Compound & Symmetry & Case & Functional & Remark & Result & measured \\
\hline
ZnGeO3 & Pnma & start: r²SCAN, carriers: electrons & G0W0 from r2SCAN, with spin-orbit coupling where it matters, at 300 K & - & n-type DOS effective mass md* at the G₀W₀ level 0.26 mₑ & - \\
chalcopyrite CdGeP2 & I-42d & - & r2SCAN+rVV10 & - & total magnetic moment per atom 0.00 μB per atom & - \\
Mo31 O48 S1 & R3, No. 146 & - & r2SCAN+U & - & volume 12.1 Å³ per atom & - \\
CaPdIn2 & Cmcm & - & r2SCAN & - & total magnetic moment per atom 0.00 μB per atom & - \\
orthorhombic neodymium orthoferrite & - & - & r2SCAN & - & volume 11.9 Å³ per atom & volume = 11.82 Å³/atom (293 K, diffraction) \\
In1 Sb3 Te6 & R3m, No. 160 & - & r2SCAN+rVV10 & - & calculated density 6.38 g/cc; energy above the convex hull of competing phases 4 meV per atom; atomisation energy per atom 2.80 eV/atom & - \\
Ga3 Tb2 Zn2 & Cmcm, No. 63 & - & r2SCAN & 4f levels left out & calculated band-gap energy 0.00 eV & - \\
T2-MgAl2C2 & - & (10-11)-oriented surface & r2SCAN+rVV10 & - & surface formation energy 1.78 J/m2 & - \\
Ge3 Sn1 & P-4m2, No. 115 & dilute Mo dopant & PBEsol & - & solution enthalpy ΔH_sol of molybdenum 2.70 eV; heat of solution of molybdenum at its solubility limit 3.42 eV; ΔV_rel(Mo) -11.1 Å³ & - \\
Sc3MgAl & Cmcm & - & r2SCAN & - & volume 21.8 Å³ per atom & - \\
Mn2V3O8 & C2/m & - & r2SCAN+U & - & volume 11.0 Å³ per atom & - \\
Cr1 O6 Pd1 Ti1 & P4_2nm, No. 102 & - & r2SCAN+U & - & formation energy -1.94 eV/atom & - \\
Pt3 Te2 & Cmcm, No. 63 & - & r2SCAN & - & formation energy -0.07 eV/atom & - \\
O7 Si2 Ti2 & C2/m, No. 12 & - & r2SCAN+U & - & calculated density 3.60 g/cc; energy above the convex hull of competing phases 3 meV per atom & - \\
CrB-type yttrium monosilicide & Cmcm, No. 63 & - & r2SCAN & - & formation energy -0.90 eV/atom & formation enthalpy = -135 kJ/mol (298 K) \\
B1 K1 Se3 Tl2 & P2_1/m, No. 11 & - & r2SCAN+rVV10 & - & total magnetic moment per atom 0.00 μB per atom & - \\